Simulation summary

With r²SCAN+rVV10, we obtain for the Mg-Co-Zn-Cu compound Mg2CoZnCu2 [#12] a V/N of 13.9 A^3/atom. Calculations on calcium cobalt germanide (CaCo2Ge2) [#139] with LAK yield a V/N of 16.5 A^3/atom. With PET-OMat-S (machine-learned potential), we obtain for In2AlGaS4 [P1] a lowest optical phonon frequency at Γ (imaginary shown as negative) of 15.26 1/cm. Calculations on the Zr-V-Zn compound Zr2VZn [#123] (fixed Ti2VZn cell) with AM05 yield a density of states within about 0.2 eV of the Fermi energy of 1.038 states/eV per atom and a mean carrier speed at the Fermi energy of 3.232 10⁵ m/s. Calculations on the Zr-Ni-Al compound ZrNi6Al [#123] with WC (remark: doubtful: it includes the strain energy of another functional's geometry) yield an E_form of -0.46 eV atom⁻¹. Calculations on Zr3CuGa5 [P-62m] with PET-OMat-S (machine-learned potential) yield a V/N of 17.4 A^3/atom. With HSE, we obtain for CrB-type SrSi [Cmcm] a density of states within about 0.4 eV of the Fermi energy of 0.279 states/eV per atom. With LDA, we obtain for cobalt aluminum germanide (Co4Al3Ge) [#123] (remark: doubtful) a V/N of 11.1 A^3/atom. With r²SCAN, we obtain for hafnium zirconium carbide (Hf3ZrC) [#221] an E_form of -0.31 eV atom⁻¹. Calculations on beta-molybdenum digermanide [#139] (-1.6% uniaxial strain parallel to [001]) with SevenNet-0 (machine-learned potential) yield a V/N of 15.4 A^3/atom. Experiment gives unstrained MoGe2 (Pnma) a volume of 15.65 Å³/atom (diffraction). Calculations on silver bismuth tungstate [#82] with SCAN (remark: doubtful: it includes the strain energy of another functional's geometry) yield an E_form of -1.83 eV atom⁻¹. With GGA-PBEsol, we obtain for the Ti-Zn-Sn compound Ti3Zn2Sn [#123] a density of states within about 0.2 eV of the Fermi energy of 0.935 states/eV per atom, a VRH shear modulus G of 48.38 GPa, an E_VRH of 127.6 GPa, an elastic constant C11 of 169.1 GPa, an elastic constant C12 of 87.00 GPa and an elastic constant C13 of 97.39 GPa.